Rh2LiGe (Fm-3m) | PBEsol | volume: 12.4 Å^3/atom
Zn5HgS3Se3 (P3m1) | PET-OMat-S+D3(BJ) (machine-learned potential) | volume: 22.1 Å^3/atom
ordered Ba0.25Ca0.75Se (Pm-3m) | r2SCAN | volume: 29.4 Å^3/atom
Nb2SSe3 (P3m1) | HSE06+D3(BJ) | volume: 19.3 Å^3/atom
CdBeSe2 (Cm), at 0.5 GPa | PET-OMAD-S+D3(BJ) (machine-learned potential) | volume: 20.9 Å^3/atom
AlPt4Ti (Cmmm) | HSE06 | volume: 15.0 Å^3/atom
Li2RbCsBrCl3 (Cm) | PET-MAD-S 1.6 (machine-learned potential) | volume: 29.6 Å^3/atom
rock salt RaSe (Fm-3m) | r2SCAN | volume: 40.1 Å^3/atom
InTaS2 (P-6m2) | TPSS | volume: 21.0 Å^3/atom
AlAg (P4/nmm) | PET-OMAD-S (machine-learned potential) | volume: 16.3 Å^3/atom; vs expt.: AlAg (R-3m): volume = 17.18 Å³/atom (diffraction)
CSi3 (P3m1) | HISS | volume: 14.5 Å^3/atom
AuCu2La4Ge (Pmm2) | MACE-MPA-0 (machine-learned potential) | volume: 26.7 Å^3/atom